How well do first-principles methods describe Ba2ReO5 (Pnma)?

Volume
- calculated, r2SCAN: 15.22 Å³/atom
- experiment: 15.08 Å³/atom (diffraction)